Computed values

We ran DFT (r2SCAN) on SrMgIn3 (I-4m2) and found that its calculated bandgap energy is 0.0 eV.
We ran hybrid DFT (HSE06) on LaHgAlSe4 (Ama2) and found that its calculated bandgap energy is 2.2 eV.
When Cs2HgP4O12 (I-4) is calculated with hybrid DFT (HSE06), the calculated bandgap energy is 4.8 eV.
When TaPd2 (Immm) is calculated with DFT (PBEsol), the calculated bandgap energy is 0.0 eV.
We ran r2SCAN+rVV10 on LiAgBr2 (I-42d) and found that its calculated bandgap energy is 2.8 eV.
When Ca7MgTi8O24 (R3) is calculated with hybrid DFT (HSE06), the calculated bandgap energy is 4.5 eV.
We ran DD-r2SCANH with spin-orbit coupling on Ac2ThO4Te (P4/mmm) and found that its calculated bandgap energy is 3.3 eV.
We ran DFT (PBE) on Ti4Mo3Zn (P4mm) and found that its calculated bandgap energy is 0.0 eV.
When Ruddlesden-Popper SrLa2Al2O7 is calculated with hybrid DFT (HSE06), the calculated bandgap energy is 4.4 eV.
We ran DFT (r2SCAN) on LaMgZn2 (Fm-3m) and found that its calculated bandgap energy is 0.0 eV. Measurements on LaMgZn2 (phase not stated) find a band gap of 0 eV (a metal, no gap).
When β-platinum(IV) oxide is calculated with r2SCAN+rVV10, the calculated bandgap energy is 0.9 eV. When PtO2 (P-3m1) is measured, the band gap is 1.3 eV (film, optical).
When NbON (niobium oxynitride) (Pca21) is calculated with hybrid DFT (HSE06), the calculated bandgap energy is 2.3 eV. In experiments on NbON (P21/c), the band gap is 2.1 eV (film).
We ran r2SCAN+rVV10 on AuInSnTe4 (I-4) and found that its calculated bandgap energy is 0.3 eV.
We ran hybrid DFT (HSE06) on NaI (sodium iodide) (P63/mmc) and found that its calculated bandgap energy is 4.7 eV. In experiments on NaI (phase not stated), the band gap is 5.9 eV (single crystal, direct).
We ran HSE06+D3 on NaLiCO3 (lithium sodium carbonate) (P-6c2) and found that its calculated bandgap energy is 6.0 eV.
When BrCl (bromine chloride) (P4122) is calculated with hybrid DFT (HSE06), the calculated bandgap energy is 2.7 eV.
We ran hybrid DFT (HSE06) on NaSr4Nb3O12 (R-3) and found that its calculated bandgap energy is 4.4 eV.
We ran r2SCAN+rVV10 on NaAlSe2 (I4/mcm) and found that its calculated bandgap energy is 3.0 eV.
When BaAg2TiS4 (I-42m) is calculated with GW (G0W0@r2SCAN), the calculated bandgap energy is 1.5 eV.
We ran DFT (r2SCAN) on NaPbF3 (P63) and found that its calculated bandgap energy is 4.9 eV.
When Ba2ZrPoO6 (R-3) is calculated with hybrid DFT (HSE06), the calculated bandgap energy is 3.8 eV.
When CaSiO3 (Cmcm) is calculated with hybrid DFT (HSE06), the calculated bandgap energy is 6.5 eV.
When alpha-lead tetrafluorostannate (P4/nmm) is calculated with hybrid DFT (HSE06), the calculated bandgap energy is 4.2 eV. Experiment gives PbSnF4 (fluorite, Fm-3m) a band gap of 3.5 eV (quenched to room temperature).
When KCd4P3 (R-3m) is calculated with DD-RSH-CAM with spin-orbit coupling, the calculated bandgap energy is 0.6 eV.